Calculated properties

| compound | space group | theory | result | lab value |
|---|---|---|---|---|
| Li3SbS4 | I-42m | HSE06 | magnetic moment per atom 0.00 Bohr magnetons per atom | - |
| Cs2S2O6 | P6_3mc | PBE | magnetic moment per atom 0.00 Bohr magnetons per atom | - |
| intermetallic SrCu2 | I4_1/amd | r2SCAN | magnetic moment per atom 0.00 Bohr magnetons per atom | - |
| Pb2LaF7 | P3m1 | HSE06 | calculated E_gap 5.91 eV | - |
| rubidium hafnium oxide (Rb2HfO3) | C2/m | r2SCAN | D_calc 6.55 g/cm³; energy above the convex hull of competing phases 105 meV atom⁻¹; cohesive energy per atom 5.32 eV/atom | - |
| U2O2Se | P-3m1 | HSE06 | calculated lowest direct bandgap 0.25 eV; D_calc 10.32 g/cm³ | - |
| intermetallic TbPt3Be2 | P6/mmm | PBE | mean atomic volume 15.2 A^3/atom | - |
| intermetallic Zr2Bi | I4/mmm | r2SCAN | magnetic moment per atom 0.00 Bohr magnetons per atom | - |
| Mn2TaAl | Fm-3m | r2SCAN | largest atom-resolved magnetic moment 2.95 μB; μ_0M_s 0.92 T; magnitude of the spin polarization at the Fermi level 9 %; energy of the lowest non-ferromagnetic order relative to the ferromagnetic state 70 meV per magnetic atom | - |
| MgNiGa2 | Cmcm | r2SCAN | D_calc 6.06 g/cm³; energy above the convex hull of competing phases -11 meV atom⁻¹; cohesive energy per atom 3.35 eV/atom; density of states at the Fermi level 0.33 per eV per atom | - |
| ZrPH | P-6m2 | r2SCAN+rVV10 | calculated E_gap 0.00 eV | - |
| cerium zirconium oxide (Ce2ZrO6) | P-3m1 | r2SCAN | calculated E_gap 2.07 eV | - |
| RbTlS | F-43m | r2SCAN+rVV10 | mean atomic volume 35.0 A^3/atom | - |
| cesium gold sulfide (CsAuS3) | C2/c | r2SCAN+rVV10 | formation energy per atom -0.53 eV/atom | - |
| Cs2MnPdF6 | Fm-3m | r2SCAN+rVV10 | magnetic moment per atom 0.30 Bohr magnetons per atom | - |
| cobalt manganese sulfide (CoMnS2) | Pmc2_1 | r2SCAN+rVV10 | formation energy per atom -0.77 eV/atom | - |
| palladium silver telluride (Pd2AgTe) | Fm-3m | r2SCAN+rVV10 | compression modulus 132 GPa | - |
| CuGeSiO5 | Imm2 | r2SCAN | mean atomic volume 17.2 A^3/atom | - |
| lanthanum manganese chromium oxide (La2MnCrO6) | P-1 | r2SCAN | mean atomic volume 11.9 A^3/atom | - |
| ZrRuSi | Pnma | r2SCAN | formation energy per atom -0.98 eV/atom | - |
| WI2Br2 | Cmmm | r2SCAN+U+rVV10 | formation energy per atom -0.32 eV/atom | - |
| As2O3 | C2 | r2SCAN+D4 | mean atomic volume 16.2 A^3/atom | As2O3 (P21/c): volume 16.56 Å³/atom (diffraction) |
| uranium rhodium carbide (U2RhC2) | I4/mmm | PBEsol | ΔE(f → empty bands) in the Hubbard-I limit 2.1 eV | - |
| potassium indium bromide (KInBr2) | Pnma | DD-RSH-CAM with spin-orbit coupling | calculated lowest direct band-to-band transition energy minus band gap in DD-RSH-CAM 0.06 eV | - |